Computed values

A sheet of AlI3 was studied in hybrid DFT (HSE06), where its calculated E$_{g}$ equals 3.36 eV.

Sn$_{3}$Ge$_{8}$Si$_{3}$ (space group Cm) (under uniaxial strain of +2.25% in the [001] direction) was studied in SevenNet-0 (machine-learned potential), where its mean atomic volume equals 25.4 A^3/atom.

RuCoNi$_{2}$Si$_{8}$ (ruthenium cobalt nickel silicide) (space group R3m) (pressure: 4 GPa) was studied in DFT (r2SCAN), where its calculated E$_{g}$ equals 0.00 eV.

CeTi$_{2}$Ga$_{2}$Sb (cerium titanium gallium antimonide) (space group P4mm) was studied in DFT (PBEsol) (remark: doubtful: it includes the strain energy of another functional's geometry), where its formation energy equals -0.27 eV/atom.

Within DFT (PBEsol), Ta5MoN6 (space group P-6m2) (+2.4% biaxial strain in the (0001) plane) is found to have a mean atomic volume of 11.0 A^3/atom.

Within RPBE, Hf$_{5}$ZrN$_{6}$ (hafnium zirconium nitride) (space group P-6m2) (under biaxial strain of -1.2% in the (11-20) plane) is found to have a density of electronic states g(E) within roughly 0.4 eV on either side of the Fermi level of 0.230 states/eV per atom.

SiC (space group P3m1) (+3% biaxial strain in the (10-10) plane, other dimensions held) was studied in GFN1-xTB (tight binding), where its calculated smallest direct gap equals 2.865 eV. In experiments on unstrained SiC (3C, F-43m), the smallest direct gap is 5.8 eV (X5v-X1c critical point transition, assigned with band calculation, reflectivity).

Within PBE+D3(BJ), Cu$_{2}$Sb$_{2}$S$_{5}$ (space group P-3m1) is found to have a crystal density of 5.226 g cm⁻³, an average nearest-neighbor distance ⟨d$_{NN}$⟩ of 2.546 Å, a cell parameter a of 3.681 Å, a unit cell dimension c of 14.38 Å and an average S-site bond length (first coordination sphere) of 2.532 Å.

Within MACE-MPA-0+D3(BJ) (machine-learned potential), a 2D sheet of Hf$_{3}$SnSe$_{2}$S$_{6}$ (+1.5% in-plane biaxial strain) is found to have an elastic strain energy of 4.623 meV atom⁻¹ and an avg. in-plane σ$_{2D}$ (tension > 0) of 1.192 N/m.

A 2D sheet of PbSe (lead selenide) was studied in DFT (PBE), where its average in-plane Young's modulus of the sheet equals 18.01 N/m.

B$_{2}$NP (space group R3m) (+2% biaxial strain in (0001), no Poisson relaxation) was studied in PET-MAD-S 1.6 (machine-learned potential), where its elastic strain energy equals 11.22 meV atom⁻¹ and its average in-plane stress (tensile positive) equals 9.763 GPa.

rhombohedral LaGaO$_{3}$ (+1.5% biaxial strain in (0001), no Poisson relaxation) was studied in PET-OMAD-S (machine-learned potential), where its elastic strain energy equals 6.323 meV atom⁻¹ and its average in-plane stress (tensile positive) equals 5.220 GPa.

ordered NiSi$_{0.25}$Ge$_{0.75}$ (space group Pm) (under biaxial strain of -1% in the (001) plane) was studied in DFT (r2SCAN), where its density of electronic states g(E) within roughly 0.2 eV on either side of the Fermi level equals 0.303 states/eV per atom, its elastic strain energy equals 2.235 meV atom⁻¹ and its average in-plane stress (tensile positive) equals -2.684 GPa.

Within SevenNet-l3i5 (machine-learned potential), ScGa$_{2}$Al$_{2}$N$_{5}$ (scandium gallium aluminum nitride) (space group R3m) (remark: without LO-TO splitting) is found to have a maximum zone-center phonon frequency (no LO-TO splitting) of 758 cm^-1.

Within MEAM (force field), alpha-Ti (shear strain of +1.8% between the [0001] and [1-100] directions) is found to have a lowest Γ-point phonon frequency excluding acoustic modes (imaginary reported as negative) of 170.4 cm^-1.

ordered Cd$_{0.875}$Hg$_{0.125}$Se (space group P3m1) was studied in LAK (remark: doubtful: it includes the strain energy of another functional's geometry), where its formation energy equals -0.72 eV/atom.

Rb$_{2}$Zr$_{2}$O$_{5}$ (rubidium zirconium oxide) (space group P4/mmm) was studied in DFT (PBE), where its formation energy equals -2.71 eV/atom.

Within hybrid DFT (HSE06), Al$_{3}$V$_{3}$N$_{8}$ (aluminum vanadium nitride) (space group Pm) is found to have a calculated smallest direct gap of 1.627 eV.

wurtzite GaAs (space group P6$_{3}$mc) (under biaxial strain of +0.75% in the (0001) plane) was studied in DFT (PBEsol), where its mean atomic volume equals 23.3 A^3/atom. When unstrained GaAs (F-43m) is measured, the volume is 22.59 Å³/atom (diffraction).

RuPt (space group P4/mmm) (+1.6% biaxial strain in the (001) plane) was studied in DFT (r2SCAN), where its strain perpendicular to the (001) plane equals -1.651 %.

NaAs (sodium arsenide) (space group P2$_{1}$2$_{1}$2$_{1}$) (pressure: 3 GPa) was studied in RPBE, where its mean atomic volume equals 23.7 A^3/atom.

ordered CdS$_{0.25}$Se$_{0.75}$ (space group Cm) (under uniaxial strain of +2% in the [010] direction) was studied in MACE-MPA-0 (machine-learned potential), where its mean atomic volume equals 29.4 A^3/atom.

Within CHGNet 0.3.0 (machine-learned potential), ordered Mg$_{0.75}$Cd$_{0.25}$ (space group Pm-3m) (+2.4% [001] uniaxial strain, lateral dimensions fixed) (remark: without LO-TO splitting) is found to have a maximum zone-center phonon frequency (no LO-TO splitting) of 182 cm^-1.

A 2D sheet of ZrSnS$_{2}$Se$_{2}$ was studied in DFT (PBE), where its formation energy equals -0.84 eV/atom.